PBE+D3(BJ) predicts that ordered W0.5Mo0.5SSe [P-6m2] (biaxial ε∥ = -3%, (0001) plane) has a lattice constant a of 3.116 Å, a lattice constant c of 12.54 Å, a density of 7.904 g/cm³, a mean distance to the nearest neighbour of 2.451 Å, a shortest distance from S to its first shell of neighbours of 2.393 Å and a longest distance from S to its first shell of neighbours of 2.393 Å.
MACE-MPA-0 (machine-learned potential) gives Co2PdFe [P21/m] (biaxially strained by -2.25% in the (001) plane, cell otherwise fixed) an energy relative to the unstrained cell of 13.56 meV/atom and a mean in-plane stress, positive in tension of -8.211 GPa.
MACE-MPA-0 (machine-learned potential) gives ordered Hf1.5Ti1.5C2 [P3m1] a formation energy of -0.7 eV per atom.
HSE06@PBE predicts that ordered AlP0.25As0.75 [P-43m] (under uniaxial strain of +2% in the [001] direction, other dimensions fixed) has a calculated smallest direct gap of 1.966 eV.
PET-MAD-S 1.6 (machine-learned potential) gives ordered Ge0.25Si0.75O2 [P2/m] (+3% [100] uniaxial strain) a volume of 8 Å³ per atom.
GGA-PBE predicts that PbSiC2 [P3m1] (biaxially strained by -1.5% in the (10-10) plane, cell otherwise fixed) has a mean distance to the nearest neighbour of 1.967 Å, a shortest distance from Pb to its first shell of neighbours of 2.176 Å and a longest distance from Pb to its first shell of neighbours of 2.287 Å.
MACE-MPA-0 (machine-learned potential) gives LuSbO3 [R-3] a lowest optical phonon at the zone centre (negative if imaginary) of 105.5 cm⁻¹.
HSE06 gives Hf3TiO8 [I-42m] a calculated band gap of 5.0 eV.
GGA-PBE gives ordered Ba0.5Ca0.5WO4 [I-4] (remark: doubtful) a hole mass (harmonic mean over directions) of 2.639 m_e.
GGA-PBEsol predicts that HfRe2 [P63/mmc] (biaxial ε∥ = -0.75%, (0001) plane) has a lowest optical phonon at the zone centre (negative if imaginary) of 74.86 cm⁻¹.
PET-OMAD-S (machine-learned potential) gives α-GaPO4 [P3121] (-1% [11-20] uniaxial strain) a volume of 13 Å³ per atom. Experiment gives unstrained GaPO4 (P3121) a volume of 12.60 Å³/atom (173 K, diffraction).
r²SCAN gives ZrV4N5 [Immm] a volume of 9 Å³ per atom.
GGA-PBE predicts that InGa2Al3N6 [Cm] (+6.75% [010]/[100] shear strain) has a calculated smallest direct gap of 1.904 eV.
MACE-MPA-0 (machine-learned potential) gives ordered Sn0.2Si0.8C [P3m1] (-1% [0001] uniaxial strain) a volume of 12 Å³ per atom.
PET-OMat-S (machine-learned potential) gives PbGeSi2O8 [P3m1] a lowest optical phonon at the zone centre (negative if imaginary) of -183.3 cm⁻¹.
PET-OMAD-S (machine-learned potential) gives InBi [Pmmn] a volume of 29 Å³ per atom. In the lab, InBi (P4/nmm) shows a volume of 29.88 Å³/atom (diffraction).